Q: What does PBEsol give for the (010) face of BiNaS2 (space group #43) (8.7 Å thick)?
A: The electron affinity is 3.93 eV.

Q: What does r2SCAN give for the (11-20) face of AlGaNP (space group #156) (8.7 Å thick)?
A: The ⟨d_NN⟩ is 1.995 angstrom, the z_max − z_min of the slab's atomic positions is 8.014 angstrom and the separation of the closest pair of atoms is 1.795 angstrom.

Q: What does PBEsol give for Cu2O (space group Pn-3m)?
A: The cell volume per atom is 12.5 Å3/atom.
In experiments on Cu2O (Pn-3m), the volume is 12.97 Å³/atom (diffraction).

Task: estimate the PBE result for the (11-20) face of MoWC (space group #160) (6.0 Å thick).
Answer: WF 4.05 eV

Q: What does PBE give for Pb2HfTiO6 (space group I4/m)?
A: The cell volume per atom is 13.4 Å3/atom.

Task: estimate the PBE result for neutral antisite nitrogen on the carbon sublattice in Zr2Hf2CN3 (space group #187) (periodic cell with 32 atoms).
Answer: electronic DOS in a window of about ±0.4 eV centered on the Fermi energy 0.268 states/eV per atom

Q: What does r2SCAN give for neutral antisite carbon on the tin sublattice (4-fold site) in Sn2Si4C5Ge (space group #6) (periodic cell with 24 atoms)?
A: The electronic DOS in a window of about ±0.4 eV centered on the Fermi energy is 0.126 states/eV per atom.

Task: estimate the LAK result for TaFeBa2O6 (space group #123).
Answer: electronic DOS in a window of about ±0.4 eV centered on the Fermi energy 0.081 states/eV per atom, spin polarisation near the Fermi level -46.76 % and maximum spin magnetic moment on a single atom 4.088 Bohr magnetons

Task: estimate the PBE result for arsenic on a lattice site in S (space group #154) (on 1 of 27 sublattice sites).
Answer: total magnetic moment per cell 1 Bohr magnetons and maximum spin magnetic moment on a single atom 0.281 Bohr magnetons

Q: What does LDA give for SnS2 (space group I-42d)?
A: The theoretical band-gap energy is 1.43 eV.
In the lab, SnS2 (CdI2 type, P-3m1) shows a band gap of 2.22 eV (single crystal, 300 K, indirect, allowed transitions, optical absorption).

Q: What does rev-vdW-DF2 give for a neutral missing tellurium atom (next to 3 Mo) in MoWSe2Te2 (space group #156) (24-site supercell, all Δμ = 0 relative to the elemental phases)?
A: The formation energy is 2.47 eV.

Q: What does PBE give for HfTiO4 (space group Pmn21)?
A: The hole eff. mass (directional harmonic avg.) is 2.123 m_0.

Task: estimate the RPBE result for ZnCdSnO4 (space group Pmc21).
Answer: effective mass of electrons 0.17 m_0

Q: What does PBE+D3(BJ) give for neutral antisite selenium on the molybdenum sublattice in MoWSe4 (space group #187) (periodic cell with 24 atoms)?
A: The mean outward relaxation of the nearest neighbours around the defect is 0.095 angstrom and the max. displacement of host atoms is 0.164 angstrom.

Q: What does PBEsol give for a neutral missing oxygen atom (next to 3 Ga and 1 Zn) in Ga4ZnMgO8 (space group #216) (28-site supercell, all Δμ = 0 relative to the elemental phases)?
A: The formation energy is 4.99 eV.

Q: What does HSE06@PBE give for K2ClBr (space group #166)?
A: The theoretical band-gap energy is 5.78 eV.

Q: What does PBE+D3(BJ) give for a two-dimensional (2D) nanosheet of GaS (space group #166) (4-layer)?
A: The electron affinity is 4.03 eV.

Q: What does PW91 give for the (001) face of Mo2W (space group #69) (20.0 Å thick)?
A: The theoretical band-gap energy is 0.00 eV.

Q: What does PBE give for lead substituting for gallium in GaFe3O6 (space group #146) (on 1 of 4 sublattice sites)?
A: The energy of substitution is 3.04 eV.

Task: estimate the PBE+D3(BJ) result for a sheet of GeCr2SiTe6 (space group R3) (1 layer).
Answer: ionization potential (IP) 4.83 eV

Task: estimate the PBEsol result for a neutral missing chlorine atom in Na3Cl2Br (space group #139) (periodic cell with 30 atoms).
Answer: total magnetic moment per cell 1.001 Bohr magnetons and maximum spin magnetic moment on a single atom 0.017 Bohr magnetons

Q: What does r²SCAN+D3(BJ) give for Be2BrCl3 (space group #8)?
A: The density is 2.458 g/cm^3, the ⟨d_NN⟩ is 2.053 angstrom, the lattice parameter a is 11.20 angstrom, the cell length b is 5.277 angstrom, the interaxial angle β in the conventional cell is 117.3 degrees and the avg. distance from Br to its 2 NNs is 2.189 angstrom.

Task: estimate the r2SCAN result for zinc-blende BeS (space group F-43m).
Answer: enthalpy of formation -1.23 eV/atom
Experiment gives BeS (F-43m) a formation enthalpy of -233 kJ/mol (298 K, thermochemical tables).

Q: What does revPBE give for In8CuCoPd2 (space group #89)?
A: The B_0 is 64 GPa.